DFT results

compound & space group & case & method & remark & result & experiment \\
\hline
Ca2AuCuP2 & P-6m2 & Mn substituting for Au, 1 in 4 & hybrid DFT (HSE06) & - & density of states N(E) averaged over approximately EF ± 0.4 eV 0.226 states/eV per atom; DOS spin polarization near EF -16.68 %; total magnetization of the cell 4.159 μB; largest local magnetic moment (spin contribution) 3.561 μB & - \\
SnCuPdCo & P3m1, trigonal & Ni_Co center, 1 in every 9 substituted & DFT-PBEsol & - & density of states N(E) averaged over approximately EF ± 0.4 eV 0.945 states/eV per atom & - \\
Y3Zn & P4/mmm & neutral Zn interstitial, 32-atom cell & DFT (LDA) & - & density of states N(E) averaged over approximately EF ± 0.4 eV 1.275 states/eV per atom & - \\
AgNiCa2C & P4/mmm, tetragonal & B_C center, 1 in every 6 substituted & optPBE-vdW & - & density of states N(E) averaged over approximately EF ± 0.4 eV 0.399 states/eV per atom & - \\
Al3LaSi & I4mm, tetragonal & Ga_Al center (5-fold site), 1 in every 15 substituted & DFT-PBEsol & - & density of states N(E) averaged over approximately EF ± 0.4 eV 0.449 states/eV per atom & - \\
Al5Ag2RhCo2 & Amm2, orthorhombic & - & DFT (r2SCAN) & - & density of states N(E) averaged over approximately EF ± 0.4 eV 0.324 states/eV per atom & - \\
Bi2RhTi4 & C2/c, monoclinic & V_Ti (q = 0) center, calculated in a cell of 28 atoms & hybrid DFT (HSE06) & doubtful: the average over energy may be far from the value at the Fermi level itself, and can even change the other way & density of states N(E) averaged over approximately EF ± 0.4 eV 0.596 states/eV per atom & - \\
Fe2Si (diiron silicide) & P-3m1, trigonal & Sb_Si center, dopant: Sb, 8.33% & HISS & - & density of states N(E) averaged over approximately EF ± 0.4 eV 0.303 states/eV per atom; DOS spin polarization near EF -33.11 %; total magnetization of the cell 57.7 μB; largest local magnetic moment (spin contribution) 3.098 μB & - \\
Al4Hf8CN3 & P-3m1, trigonal & V_Hf (q = 0) center (site 4 of 4), calculated in a cell of 48 atoms & DFT-PBEsol & - & density of states N(E) averaged over approximately EF ± 0.4 eV 0.349 states/eV per atom & - \\
V2AgCuO6 & Immm, orthorhombic & - & DFT-PBEsol & - & density of states N(E) averaged over approximately EF ± 0.4 eV 0.383 states/eV per atom & - \\
Ga6Fe6Y & Immm, orthorhombic & - & MS0 & - & density of states N(E) averaged over approximately EF ± 0.4 eV 0.368 states/eV per atom; DOS spin polarization near EF -12.40 %; largest local magnetic moment (spin contribution) 1.967 μB & Ga6Fe6Y (alloy, I4/mmm): ordered moment = 1.68 μB (for Fe, 15 K, neutron powder diffraction) \\
ZrTiAs2TeSe & Imm2 & - & DFT (r2SCAN) & - & density of states N(E) averaged over approximately EF ± 0.4 eV 0.208 states/eV per atom; formation energy referenced to the Imm2 phases of ZrTiAs2Te2 and ZrTiAs2Se2 28.41 meV/atom & - \\